Calculated properties

compound; space group; case; functional; remark; volume [Å³ per atom]; measured
La2CrAlO6; P4/mmm; -; DFT (PBEsol); not the ground state; 11; -
C5H10N2S2; C2/c; -; SevenNet-0+D3(BJ) (machine-learned potential); doubtful: it relaxed to a cell whose proportions differ from the given one's by over 8%; 8; volume 9.10 Å³/atom (120 K, diffraction)
Ag2Se; #63; -; OFR2; -; 22; Ag2Se (P212121): volume 19.86 Å³/atom (290 K, diffraction)
C4H5N3O2; #1; at 2 GPa; r2SCAN+D3(BJ); -; 8; C4H5N3O2 (P1) at ambient pressure: volume 9.69 Å³/atom (105 K, diffraction)